Simulation summary

Crystal, Symmetry, System, Theory, Remark, Result, observed
Sc4AlN5, "C2/m, #12", "(100)-oriented surface, 9.1 Å thick", SevenNet-0+D3(BJ) (machine-learned potential), -, surface energy 3.62 J/m2, -
GeSi2N4, "P21/m, #11", "(010)-oriented surface, 5.9 Å thick", PET-OMat-S+D3(BJ) (machine-learned potential), -, surface energy 2.68 J/m2, -
Cu2ZrWO6, "R-3, #148", -, PET-OMAD-S (machine-learned potential), -, bulk modulus 208 GPa, -
GaBi, "P4/nmm, #129", -, DFT-PBE, doubtful, DOS within ~0.2 eV of E_F 0.241 states/eV per atom, -
HfNCl, -, sheet, DFT-PBEsol, -, electron affinity (EA) 4.46 eV, -
Bi2Sb2STe2Se3, "Cm, #8", -, PET-MAD-S 1.6+D3(BJ) (machine-learned potential), -, E_f -0.33 eV per atom, -
Ga4Se3S, "P3m1, #156", -, r2SCAN+D3(BJ), -, theoretical largest spacing between adjacent energy levels near the Fermi level 1.401 eV; theoretical E_gap (HOMO-LUMO) 1.401 eV, -
AlB2-type ZrB2, -, "(11-20)-oriented surface, 4.7 Å thick", DFT-PBE, "doubtful: the k-mesh, or the interpolation on it, may be too coarse", DOS within ~0.2 eV of E_F 0.353 states/eV per atom, -
W3Mo2, I4/mmm, "(110) surface, 6.7 Å film", DFT-PBEsol, -, work function φ 4.86 eV, -
Pb2SSe, "P4/nmm, #129", "(100)-oriented surface, 8.6 Å thick", LDA (VWN), -, theoretical minimum direct band gap 1.152 eV, "bulk PbS0.5Se0.5 (alloy, Fm-3m): band gap = 0.33 eV (300 K)"
Li3AgF4, Im-3m, -, DFT-PBEsol, doubtful, orientationally averaged effective hole mass (harmonic average) 1.180 m_e, -
InTe, R3m, "sheet, 3 layers", vdW-DF-cx, -, theoretical minimum direct band gap 0.777 eV, "InTe (P63/mmc): band gap = 1.8 eV (film, 2 layers, scanning tunnelling spectroscopy)"